formula, space group, system, theory, remark, result, expt.
CoNiAl2, P21, "neutral Ni-on-Co antisite, 32-atom cell", DFT (PBEsol), -, density of states within about 0.4 eV of the Fermi level 0.667 states/eV per atom, -
LaRhGe3, I4mm, "Ga_Ge (4-fold site), 1-in-15 replacement", r2SCAN meta-GGA, -, density of states within about 0.4 eV of the Fermi level 0.301 states/eV per atom, -
Pt4GeSi3, Pm, -, DFT (PBE), -, density of states within about 0.4 eV of the Fermi level 0.246 states/eV per atom, -
ordered PtSSe0.5Te0.5, Pm, -, r2SCAN meta-GGA, "doubtful: the k-mesh, or the interpolation on it, may be too coarse", density of states within about 0.4 eV of the Fermi level 0.227 states/eV per atom, -
alpha-Sn, Fd-3m, -, DFT (PBEsol), -, density of states within about 0.4 eV of the Fermi level 0.086 states/eV per atom, -
rock salt TiN, Fm-3m, "S_N, 1-in-16 replacement", DFT (PBEsol), -, density of states within about 0.4 eV of the Fermi level 0.409 states/eV per atom, -
Ti4C3, C2/m, at a (10-10) biaxial strain of +3%, DFT (PBEsol), -, density of states within about 0.4 eV of the Fermi level 0.623 states/eV per atom, -
Zr3CN, R3c, "neutral V_C, 30-atom simulation cell", DFT (PBE), -, density of states within about 0.4 eV of the Fermi level 0.656 states/eV per atom, -
HfZr2Ti3H6, Pm, -, r2SCAN meta-GGA, -, density of states within about 0.4 eV of the Fermi level 0.519 states/eV per atom, -
RuCoIrNiSi8, P2/m, -, DFT (PBEsol), -, density of states within about 0.4 eV of the Fermi level 0.354 states/eV per atom, -
Pt6Ge2Si, P-6, -, WC, -, density of states within about 0.4 eV of the Fermi level 0.211 states/eV per atom, -
TiMo3CN3, P3m1, -, DFT (PBE), -, density of states within about 0.4 eV of the Fermi level 0.457 states/eV per atom, -
Si2CGe, P3m1, under +2% of biaxial strain in the (0001) plane (on the ordered crystal's own axes), GFN1-xTB (tight binding), -, density of states within about 0.4 eV of the Fermi level 0.211 states/eV per atom, -
face-centered cubic In, -, "Cd_In, 1-in-27 replacement", DFT-LDA, -, density of states within about 0.4 eV of the Fermi level 0.437 states/eV per atom, -
BaCuP, P6_3/mmc, "Ge_P, 1-in-8 replacement", PW91, -, density of states within about 0.4 eV of the Fermi level 0.280 states/eV per atom, -
Ru7Rh3, P-6m2, "Pt_Rh (next to 12 Rh), Pt doping level: 16.7%", DFT (PBE), -, density of states within about 0.4 eV of the Fermi level 1.005 states/eV per atom, -
Ti2HfCN2, Imm2, "Mn_Ti (site 2 of 2), 1-in-10 replacement", r2SCAN meta-GGA, -, density of states within about 0.4 eV of the Fermi level 0.330 states/eV per atom; spin polarisation near the Fermi level 6.79 %; net spin moment of the cell 4.537 μB; largest spin moment on one atom 3.758 μB, -
ordered TaW0.5Mo0.5S4, Pmm2, "neutral V_Ta (site 1 of 2), 24-atom simulation cell", PBE+D3(BJ), -, density of states within about 0.4 eV of the Fermi level 0.490 states/eV per atom, -
Na3AgIn2, Fd-3m, "neutral Ag vacancy, 24-atom cell", DFT (PBEsol), "doubtful: the average over energy may be far from the value at the Fermi level itself, and can even change the other way", density of states within about 0.4 eV of the Fermi level 0.357 states/eV per atom, -
MgLi, R-3m, -, r2SCAN meta-GGA, -, density of states within about 0.4 eV of the Fermi level 0.388 states/eV per atom, -
Na2MnTa3O8, R3m, -, DFT (PBE), -, density of states within about 0.4 eV of the Fermi level 0.273 states/eV per atom; spin polarisation near the Fermi level -4.68 %; largest spin moment on one atom 4.202 μB, -
Ta3CN2, Amm2, -, DFT (PBE), "doubtful: the average over energy may be far from the value at the Fermi level itself, and can even change the other way", density of states within about 0.4 eV of the Fermi level 0.228 states/eV per atom, -
ordered Hf0.5Ti0.5SeTe, P2/m, -, optB88-vdW, -, density of states within about 0.4 eV of the Fermi level 0.304 states/eV per atom, -
IrPt, R-3m, -, DFT-LDA, -, density of states within about 0.4 eV of the Fermi level 1.255 states/eV per atom, -
AgCu5Sn2, Pmm2, "Ga substituting for Sn (site 1 of 2), 25% Ga", rSCAN, -, density of states within about 0.4 eV of the Fermi level 0.247 states/eV per atom, -
PdIn, R-3m, -, DFT (PBEsol), doubtful, density of states within about 0.4 eV of the Fermi level 0.378 states/eV per atom, -
ordered Si2.5Ge0.5C2, Cm, -, DFT (PBEsol), -, density of states within about 0.4 eV of the Fermi level 0.084 states/eV per atom, -
ThCr2Si2-type BaPd2As2, I4/mmm, "K_Ba, 1-in-5 replacement", DFT (PBE), -, density of states within about 0.4 eV of the Fermi level 0.533 states/eV per atom, -
TiMoS2Se2, P3m1, -, GFN1-xTB (tight binding), doubtful: it relaxed to a cell whose proportions differ from the given one's by over 8%, density of states within about 0.4 eV of the Fermi level 0.540 states/eV per atom, -
delta-MoN, P6_3mc, "O_N (site 2 of 2), 1-in-16 replacement", PW91, -, density of states within about 0.4 eV of the Fermi level 0.378 states/eV per atom, -
pyrite CoS2, -, -, DFT (PBEsol), -, density of states within about 0.4 eV of the Fermi level 0.576 states/eV per atom; spin polarisation near the Fermi level 23.23 %; largest spin moment on one atom 0.705 μB, "ordered moment 0.9 μB (pyrite, for Co, 2 K)"
Si5C3, Pm, "neutral V_C (site 2 of 3), 32-atom simulation cell", GFN1-xTB (tight binding), -, density of states within about 0.4 eV of the Fermi level 0.099 states/eV per atom, -